crystal; symmetry; case; theory; remark; result; observed
Zn3O9S2; P2_1/m; -; r2SCAN meta-GGA; has imaginary modes; highest polar LO phonon frequency 1301 cm-1; -
CrK3O4; Fmm2; -; r2SCAN+U; without LO-TO splitting; top zone-centre optical mode 809 cm-1; -
In2TeSe4; I4/m; mobile electrons; r2SCAN + spin-orbit coupling; -; "Seebeck coefficient S at T = 900 K and doping concentration 1e+18 cm⁻³ -597 μV K⁻¹; Seebeck coefficient S at T = 900 K and doping concentration 1e+19 cm⁻³ -400 μV K⁻¹; Seebeck coefficient S at T = 900 K and doping concentration 1e+20 cm⁻³ -217 μV K⁻¹; Seebeck coefficient S at T = 900 K and doping concentration 1e+21 cm⁻³ -103 μV K⁻¹"; -
Ce2O2Te; I4/mmm; -; r2SCAN meta-GGA; -; volume 21.6 Å³/atom; volume = 21.38 Å³/atom (diffraction)
BaPtV2O8; P-3; at 600 K; r2SCAN meta-GGA; -; "100 × F_cubic/F_harmonic at classical thermal displacements 21; percent 4-phonon contribution to τ⁻¹ of heat-carrying phonons 22; Wigner coherence term as a percentage of total κ_L 32"; -
TiZrCa2O6; P2_1/c; p-type conduction; HSE06 + spin-orbit coupling; -; "Seebeck coefficient S at T = 600 K and doping concentration 1e+18 cm⁻³ 842 μV K⁻¹; Seebeck coefficient S at T = 600 K and doping concentration 1e+19 cm⁻³ 644 μV K⁻¹; Seebeck coefficient S at T = 600 K and doping concentration 1e+20 cm⁻³ 447 μV K⁻¹; Seebeck coefficient S at T = 600 K and doping concentration 1e+21 cm⁻³ 263 μV K⁻¹"; -
VLiCs2O4; Cmc2_1; p-type conduction; r2SCAN + spin-orbit coupling; The holes are so heavy that they may hop rather than move in bands, which the calculation assumes; "Seebeck coefficient S at T = 900 K and doping concentration 1e+18 cm⁻³ 858 μV K⁻¹; Seebeck coefficient S at T = 900 K and doping concentration 1e+19 cm⁻³ 660 μV K⁻¹; Seebeck coefficient S at T = 900 K and doping concentration 1e+20 cm⁻³ 461 μV K⁻¹; Seebeck coefficient S at T = 900 K and doping concentration 1e+21 cm⁻³ 263 μV K⁻¹"; -
half-Heusler PdScSb; -; p-type conduction; HSE06 + spin-orbit coupling; -; "maximum power factor divided by relaxation time at room temperature 5.4 ×10¹⁰ W/(m K² s); maximum power factor divided by relaxation time at 600 K 18 ×10¹⁰ W/(m K² s); maximum power factor divided by relaxation time at 900 K 36 ×10¹⁰ W/(m K² s)"; -
HgAg2I4; I-4; -; r2SCAN and r2SCAN+rVV10; -; "max. EO coefficient r_ij 14.5 pm/V; max. electro-optic FOM (n³r) 173 pm/V; maximum electro-optic figure of merit n³r/ε (ε along the field) 19.4 pm/V"; -
Na(C2H5O2N)(NO3); Cc; -; r2SCAN meta-GGA; -; "F_vib(50 K) 181 meV per atom; F_vib(100 K) 179 meV per atom; F_vib(200 K) 169 meV per atom; F_vib(298 K) 155 meV per atom; F_vib(600 K) 90 meV per atom; F_vib(1000 K) -37 meV per atom"; -
BaHfP2O8; P-3; -; r2SCAN meta-GGA; -; "O c-axis RMS displacement at 298 K 0.120 Å; 298 K rms displacement ⟨u_⊥c²⟩^(1/2) of oxygen atoms 0.109 Å"; -
cubic double perovskite MgSr2TeO6; -; mobile electrons; r2SCAN + spin-orbit coupling; -; "Seebeck coefficient S at T = 600 K and doping concentration 1e+18 cm⁻³ -466 μV K⁻¹; Seebeck coefficient S at T = 600 K and doping concentration 1e+19 cm⁻³ -272 μV K⁻¹; Seebeck coefficient S at T = 600 K and doping concentration 1e+20 cm⁻³ -106 μV K⁻¹"; -